Computed values

compound, symmetry, method, remark, cell volume per atom [Å³/atom], experiment
Zn2In2S5, R3m, PBE+D3, -, 21.8, volume = 22.00 Å³/atom (diffraction)
Co2SiO4, Pnma, BLYP, -, 11.1, volume = 10.62 Å³/atom (diffraction)
Hg6Cs2S7, P4_2nm, optB86b-vdW, -, 27.7, "volume = 27.62 Å³/atom (215 K, diffraction)"
V2ZnBa2O8, P2_1/c, MS2, -, 15.2, volume = 15.12 Å³/atom (diffraction)
InZr2C MAX phase, P6_3/mmc, vdW-DF2, -, 19.6, -
CsGeB3O7, Pna2_1, PBE0, -, 14.2, "volume = 13.69 Å³/atom (293 K, diffraction)"
FeLa4Sb2Se10, Pbcm, HSE06+D3, D3 may have made this false, 24.4, "volume = 25.19 Å³/atom (293 K, diffraction)"
lead hafnate, Pbam, rVV10, -, 14.5, volume = 14.12 Å³/atom (diffraction)
chalcopyrite zinc tin phosphide, I-42d, vdW-DF2, -, 25.1, -
MoPt2-type Pt2V, Immm, DFT-PBE, -, 14.7, volume = 14.39 Å³/atom (diffraction)
silicon tetraiodide, Pa-3, HSEsol, -, 44.0, volume = 42.98 Å³/atom (diffraction)
tetragonal sodium thiophosphate, -, HSE06+D3, -, 19.7, "volume = 21.44 Å³/atom (300 K, diffraction)"